[vdW-DF-C09] Na2PdI6 [I4/mmm]: volume = 34.6 Å³ per atom
[PW91] rutile stannic oxide [P4_2/mnm, tetragonal]: volume = 13.0 Å³ per atom [experimental value: volume 11.92 Å³/atom (diffraction)]